DFT results

PBE gives In5AlP6 (P3m1) a volume of 25.4 Å³/atom. LDA gives hexagonal boron nitride (uniaxially strained by -0.8% along [1-100]) a volume of 8.7 Å³/atom. Experiment gives unstrained BN (P63/mmc) a volume of 9.04 Å³/atom (diffraction).